Crystal	Space group	Case	Method	Remark	Result	lab value
HfCuSn	I4/mmm	Pb substituting for Sn, 1 in 10	r²SCAN+rVV10	-	density of states within about 0.4 eV of the Fermi level 0.346 states/eV per atom	-
MnIr₄	I4/m, tetragonal	-	HSEsol	not the ground state	density of states within about 0.2 eV of the Fermi level 0.575 states/eV per atom; spin polarisation near the Fermi level 20.68 %; largest spin moment on one atom 4.068 μB	-
MgZn7S5Se3	Cm	neutral S vacancy (site 5 of 5), 32-atom cell	r²SCAN	-	mean outward shift of the defect site's first shell of neighbours -0.258 Å; largest shift of a host atom 0.536 Å	-
ThNAt	P4/nmm, tetragonal	-	r²SCAN+rVV10	-	hole mass (harmonic mean over directions) 0.434 m_e	-
Ti₈Mn₂Co₃Rh₃	I4/mmm, tetragonal	-	r²SCAN	-	density of states within about 0.4 eV of the Fermi level 0.573 states/eV per atom; spin polarisation near the Fermi level 37.04 %; largest spin moment on one atom 1.471 μB	-
SrCu₄Sn₂	I4/mcm, tetragonal	-	r²SCAN	-	calculated band gap 0.0 eV	-
Sc₃Ag₂Ga₄	C2/m, monoclinic	-	SevenNet-l3i5 (machine-learned potential)	-	shear modulus (Hill average) 30.42 GPa; Young's modulus (Hill average) 81.03 GPa; Poisson's ratio (Hill average) 0.332; longitudinal speed of sound in a polycrystal 4.406 km/s; transverse speed of sound in a polycrystal 2.209 km/s; elastic Debye temperature 278.2 K	-
divanadium pentoxide (V₂O₅)	Fdd2, orthorhombic	-	r²SCAN	-	calculated widest gap near the Fermi level 3.190 eV; calculated gap between filled and empty levels 3.190 eV	V2O5 (orthorhombic alpha-V2O5, Pmmn): optical gap = 2.47 eV (powder, UV-Vis absorption)
CsRhSe₂	R3̄m, rhombohedral	-	HSE	-	calculated band gap 1.8 eV	-
Au	Fm-3m	Si substituting for Au, 1 in 27	r²SCAN	-	lattice constant a 4.119 Å; mean distance from the doped site to its 12 nearest neighbours 2.882 Å; change in volume per atom -0.292 %	-
Zr₃AlO	Cmcm, orthorhombic	-	r²SCAN	-	energy of formation -1.4 eV per atom	-
Ag₅Cu₄(010) slab	Fmm2, orthorhombic	11.8 Å film	GGA-PBEsol	-	surface energy 1.2 J/m²	-
TaMoS₂Te₂	Pm, monoclinic	-	PET-OMat-S (machine-learned potential)	doubtful: it includes the strain energy of another functional's geometry	energy of formation -0.6 eV per atom	-
Cu₃BiS₄	P4̄3m, cubic	-	HSE	-	density of states within about 0.4 eV of the Fermi level 0.329 states/eV per atom	-
V₂Pt₃Se₅Te₅	P1, triclinic	neutral Pt vacancy (site 1 of 3), 30-atom cell	HSE06+D3(BJ)	-	density of states within about 0.4 eV of the Fermi level 0.222 states/eV per atom; spin polarisation near the Fermi level 16.30 %; net spin moment of the cell 3.519 μB; largest spin moment on one atom 1.381 μB	-
CrPd₁₄Ga	P4/mmm, tetragonal	neutral Pd vacancy (site 2 of 5), 32-atom cell	PBEsol+DMFT	-	largest lasting moment of a d shell in the paramagnet 4.333 μB; largest instantaneous moment of a d shell 4.421 μB	-
TaW₅Mo	Fmm2, orthorhombic	-	MACE-MPA-0 (machine-learned potential)	-	energy of formation 0.0 eV per atom	-
MgSnGe₂O₆	R3, rhombohedral	-	HISS	-	calculated band gap 4.8 eV	-
Zr₂Ti₄MoN₇	P1̄, triclinic	-	HSEsol	-	density of states within about 0.4 eV of the Fermi level 0.350 states/eV per atom	-
CdSn₄Te₅(100) slab	I4/m, tetragonal	9.8 Å film	PET-OMAD-S (machine-learned potential)	-	surface energy 0.3 J/m²	-
Ti2Ta2Zn	Fmmm	(010) surface, 6.5 Å film	PBEsol+DMFT	-	largest lasting moment of a d shell in the paramagnet 0.446 μB; largest instantaneous moment of a d shell 1.742 μB; mass enhancement of the quasiparticles 1.250	-
BaIrRhB₂(100) slab	I4̄m2, tetragonal	5.8 Å film	DFT-LDA	-	work function 3.7 eV	-
Ca₂Ni₃AlSi₄	P4̄m2, tetragonal	-	r²SCAN	-	lattice constant a 3.949 Å; lattice constant c 9.990 Å	-
Au₅Al(101̄0) slab	P6̄2m, hexagonal	4.3 Å film	GGA-PBEsol	-	surface energy 1.2 J/m²	-